Simulation summary

With r2SCAN+rVV10+SOC, we obtain for the (100) surface of CaAgCuSi2 (I-4m2) (4.1 Å film) a computed band gap E_g of 0.00 eV.
Calculations on tetragonal Hf₂RuTa (P4/mmm) with GGA-PBEsol yield a lowest zone-centre optic mode frequency (negative when imaginary) of 99.80 cm-1.
Calculations on a neutral aluminum-on-magnesium antisite defect in a sheet of Al₂Mg₂S₂Se₃ (supercell of 36 atoms) with LDA (remark: doubtful) yield a total spin magnetic moment of the cell of 0.002 μ_B and a largest atomic spin magnetic moment of 0.000 μ_B.
With HSE, we obtain for hexagonal CInNbTa (P-6m2) (remark: doubtful: it includes the strain energy of another functional's geometry) a formation enthalpy of -0.55 eV atom⁻¹.
Calculations on orthorhombic BiCuS₃Sr (Cmcm) with DD-RSH-CAM yield a strong-absorption onset (α = 10 μm⁻¹) of 3.169 eV, a reflectivity R(λ = 589 nm) of 24.02 %, a n(589 nm) of 2.923, an extinction coefficient at 589 nm of 0.000, a n(193 nm) of 2.253 and an extinction coefficient at 193 nm of 2.625.
Calculations on a (010) film of ScHf5C6 (about 10 Å thick ({110} on the underlying cubic axes)) with GGA-PBEsol yield an a-axis length of 5.637 Å, a unit cell dimension b of 5.647 Å, a ⟨d_NN⟩ of 2.222 Å and a separation of the outermost nuclei along the surface normal of 8.074 Å.
Calculations on a (11-20)-oriented surface of trigonal Cu₂MgSrZn₂ (P-3m1) (6.4 Å thick film) with r²SCAN yield a ⟨d_NN⟩ of 2.635 Å, an extent of the slab's atomic coordinates along the surface normal of 4.301 Å and a shortest interatomic distance of 2.421 Å.
Calculations on the neutral sulfur self-interstitial in monoclinic ordered MoS₁.₂Se₀.₈ (Cm) (supercell of 30 atoms) with r2SCAN+rVV10 yield a computed widest band gap in the vicinity of the Fermi level of 0.860 eV and a computed electronic gap between occupied and empty levels of 0.860 eV.
With HSE, we obtain for O substituting for C (next to 4 Hf and 2 Zr) in HfZr2C3 (I4/mmm) (1 in 15) (remark: doubtful: it includes the strain energy of another functional's geometry) a ΔE_sub of -4.40 eV.
With LDA, we obtain for a (100)-oriented surface of tetragonal IrO₄Rb₄ (I4/m) (16.3 Å thick film) (remark: not the ground state; doubtful: it includes the strain energy of another functional's geometry) a surface energy per unit area of 0.68 J/m².
Calculations on gallium replacing tin in cubic barium metastannate (Pm-3m) (1 out of 8) with r2SCAN+rVV10 yield a computed widest band gap in the vicinity of the Fermi level of 1.818 eV and a computed electronic gap between occupied and empty levels of 0.000 eV. In the lab, undoped BaSnO3 (cubic perovskite, Pm-3m) shows a band gap of 2.95 eV (single crystal, optical transmission).
Calculations on chlorine replacing selenium (site 4 of 6) in triclinic AsCaSe₃ (P1) (1 out of 18) with HSE (remark: doubtful: the cell, or its vacuum, may be too small for this result) yield a computed widest band gap in the vicinity of the Fermi level of 0.724 eV.
Calculations on triclinic Ca₁₀N₄S₃Se (P1) with vdW-DF2 (remark: doubtful: it includes the strain energy of another functional's geometry) yield a formation enthalpy of -1.72 eV atom⁻¹.
Calculations on platinum replacing aluminum in corundum (aluminum(III) oxide) (1 out of 16) with DD-RSH-CAM (remark: doubtful) yield a computed widest band gap in the vicinity of the Fermi level of 4.047 eV. Experiment gives undoped Al2O3 (R-3c) a band gap of 9.0 eV.
With PET-OMat-S (machine-learned potential), we obtain for hafnium replacing scandium (6-fold site) in rhombohedral C₃NS₃Sc₈ (R-3m) (1 out of 16) a ΔE_sub of -0.19 eV.
With M06-SX, we obtain for t-hafnium(IV) oxide an average volume per atom of 11.0 Å³/atom. Experiment gives HfO2 (P21/c) a volume of 11.53 Å³/atom (diffraction).
Calculations on monoclinic Cu₂HfSe₅Sr₂ (C2/m) with r²SCAN yield an a-axis length of 13.55 Å, a unit cell dimension b of 4.031 Å, a lattice parameter c of 9.556 Å, a crystallographic density D_x of 6.213 g/cc, a ⟨d_NN⟩ of 2.569 Å and an interaxial angle β in the conventional cell of 116.2 deg.
Calculations on a (11-20)-oriented surface of rhombohedral AgPt₂Sc₄Zn (R-3m) (11.6 Å thick film) with SevenNet-0 (machine-learned potential) yield a surface energy per unit area of 0.97 J/m².
With HSE, we obtain for tellurium replacing phosphorus in hexagonal P₃V₅ (P6₃/mcm) (1 out of 12) a DOS within ~0.4 eV of E_F of 0.556 states/eV per atom.
Calculations on the neutral hydrogen interstitial in hexagonal N₅Nb₄V (P-6m2) (supercell of 40 atoms) with r2SCAN+rVV10 yield a DOS within ~0.4 eV of E_F of 0.133 states/eV per atom.
Calculations on orthorhombic BaCu₂InS₂Se₂ (Fmm2) with MACE-MPA-0 (machine-learned potential) yield a formation enthalpy of -0.74 eV atom⁻¹.
Calculations on Ti8Cd2CuAg (Pmm2) with PET-OMat-S (machine-learned potential) (remark: doubtful: it relaxed to a cell whose proportions differ from the given one's by over 8%) yield a polycrystalline shear modulus in the Voigt-Reuss-Hill approximation of 34.79 GPa, an E_VRH of 93.34 GPa, an ω_max(Γ) of the simulation cell of 283.1 cm-1, an excess enthalpy over a mechanical mixture of Pmmn Ti₄CdAg and Pmmn Ti₄CdCu of 2.989 meV atom⁻¹, a Poisson's ratio (Hill) of 0.342 and a speed of sound (longitudinal, polycrystalline) of 4.831 km s⁻¹.
With BEEF-vdW, we obtain for the (010) surface of LiCrGe2O6 (C2/c) (8.5 Å film) an electron affinity of 4.61 eV.
With HSE06+D3, we obtain for a 2D form of monoclinic ordered GaTe₀.₃₇₅Se₀.₆₂₅ (Cm) (1L) (remark: doubtful) an E_vac − E_VBM of 6.04 eV.
With GGA-PBEsol, we obtain for the neutral krypton interstitial in orthorhombic BaMg₂MnSe₄ (Cmcm) (supercell of 32 atoms) a total spin magnetic moment of the cell of 0.000 μ_B and a largest atomic spin magnetic moment of 4.011 μ_B.
With GGA-PBEsol, we obtain for cubic AlGa₃Li₈Rh₄ (P-43m) a DOS within ~0.4 eV of E_F of 0.309 states/eV per atom and an excess enthalpy over a mechanical mixture of F-43m Li₂RhGa and F-43m Li₂RhAl of -0.802 meV atom⁻¹.
Calculations on orthorhombic Pb₃Se₂SnTe₂ (Imm2) with GGA-PBEsol (remark: doubtful: the cell and its end members may not have kept one structure) yield an excess enthalpy over a mechanical mixture of I41/amd Pb₂SeTe and I41/amd Sn₂SeTe of 3.440 meV atom⁻¹.
Calculations on bromine replacing chlorine in a sheet of ClSbSe (1 out of 12) with HISS+SOC (remark: doubtful) yield an E_vac − E_VBM of 6.49 eV.
With GGA-PBEsol, we obtain for tetragonal Cu₃Pd₂Rh (P4/mmm) a computed band gap E_g of 0.00 eV.
Calculations on trigonal BaMgNa₂O₈P₂ (P-3) with HSE yield a computed widest band gap in the vicinity of the Fermi level of 7.027 eV and a computed electronic gap between occupied and empty levels of 7.027 eV.
With GGA-PBEsol, we obtain for the neutral silicon vacancy in tetragonal CaNiRhSi₂ (I-4m2) (supercell of 25 atoms) a DOS within ~0.4 eV of E_F of 0.543 states/eV per atom.
With r2SCAN+rVV10, we obtain for the neutral tellurium self-interstitial in trigonal Nb₂STe₇W₂ (P3m1) (36-atom supercell, referenced to the pure elements) (remark: doubtful: the cell, or its vacuum, may be too small for this result) an energy of formation of 2.03 eV.